DFT results

compound & space group & system & theory & remark & result & experimental value \\
\hline
CdGaAlSTeSe2 & P1, No. 1 & - & r²SCAN & - & highest Γ-point phonon frequency of the simulation cell 410.3 cm-1; energy of mixing ΔE_mix (reference states: CdGaAlSSe3 and CdGaAlSTe3, both in space group P1) 8.431 meV atom⁻¹ & - \\
SiS2 & P42/nmc, No. 137 & - & r2SCAN+D3(BJ) & - & calculated band gap Eg 1.94 eV & - \\
Ba2ZnO2BrCl & Cm, No. 8 & - & HISS+SOC & - & V/N 24.1 A^3/atom & - \\
PtRhB2 & I-4m2 & at 3 GPa & GGA-PBEsol & - & calculated band gap Eg 0.00 eV & - \\
GeBiTe2Se & C2 & +1% biaxial strain in the (001) plane, other dimensions held & rVV10 & - & strain energy per atom 1.601 meV atom⁻¹; average in-plane stress (σxx + σyy)/2 (tensile > 0) 0.761 GPa & - \\
Ag2SbAlSe4 & I-4, No. 82 & - & GGA-PBEsol & doubtful & ⟨ε∞⟩ 10.14; n∞ (orientational average) 3.185 & - \\
Ni3Sn4 & C2/m, No. 12 & - & r²SCAN & without LO-TO splitting & highest phonon wavenumber at q = 0 (without LO–TO splitting) 242 cm-1 & - \\
Cs2PdF6 & P-3m1, No. 164 & pressurized to 10 GPa & PET-MAD-S 1.6 (machine-learned potential) & - & V/N 15.0 A^3/atom & Cs2PdF6 (Fm-3m) at ambient pressure: volume = 20.25 Å³/atom (diffraction) \\
Ga4PAs2Sb & R3m & - & GFN1-xTB (tight binding) & without LO-TO splitting & highest phonon wavenumber at q = 0 (without LO–TO splitting) 325 cm-1 & - \\
AgAuCl4 & C2/c, No. 15 & - & rVV10 & - & formation energy per atom -0.54 eV atom⁻¹ & - \\
Sc4SbGaN2 & P-6m2, No. 187 & - & PET-OMat-S (machine-learned potential) & - & incompressibility 107 GPa & - \\
ordered Ge0.8Sn0.2 & C2/m, No. 12 & - & GGA-PBEsol & without LO-TO splitting & highest phonon wavenumber at q = 0 (without LO–TO splitting) 273 cm-1 & - \\
TiSi5C6 & P3m1 & - & GFN1-xTB (tight binding) & - & θD from the mean sound velocity 832.7 K & - \\
Sc2AlN3 & P2/m & - & GGA-PBEsol & doubtful: the gap is so narrow that the bands may be inverted & electron effective mass m* 0.18 m_0 & - \\
SnGe5Si2 & Pmm2 & - & PET-OMat-S (machine-learned potential) & - & formation energy per atom 0.05 eV atom⁻¹ & - \\
LaSi3 & Pmmn, No. 59 & - & r2SCAN+SOC & - & V/N 19.6 A^3/atom & - \\
Cd5HgS5Se & P3m1, No. 156 & - & DD-RSH-CAM & - & calculated band gap Eg 1.58 eV & - \\
CuGa2Te4 & P-42m & - & GGA-PBEsol & - & c33 53.96 GPa; c44 23.46 GPa; ν_VRH 0.319; speed of sound (longitudinal, polycrystalline) 3.182 km/s; polycrystalline transverse sound velocity 1.642 km/s; θD from the mean sound velocity 179.4 K & - \\
ordered In0.75Ga0.25N & Pm, No. 6 & - & GGA-PBEsol & - & frequency of the lowest Γ-point optical mode (negative values denote imaginary frequencies) 83.84 cm-1 & - \\
LiIrGa2 & Fm-3m & - & LDA & - & V/N 13.3 A^3/atom & volume = 13.53 Å³/atom (diffraction) \\
In4AlAs4Sb & R3m, No. 160 & - & r²SCAN & - & formation energy per atom -0.38 eV atom⁻¹ & - \\
InAl2P3 & Imm2, No. 44 & pressurized to 3 GPa & DD-RSH-CAM & - & calculated minimum direct energy gap 2.340 eV & - \\
Y6Co4NiPd & I4/mmm, No. 139 & uniaxially strained by -1.2% along [100] & r2SCAN+rVV10 & - & net magnetic moment μ 0.19 Bohr magnetons per atom & - \\
MgHf2Au3 & P4/mmm, No. 123 & - & r2SCAN+rVV10 & - & density of electronic states g(E) within roughly 0.2 eV on either side of the Fermi level 0.722 states/eV per atom & - \\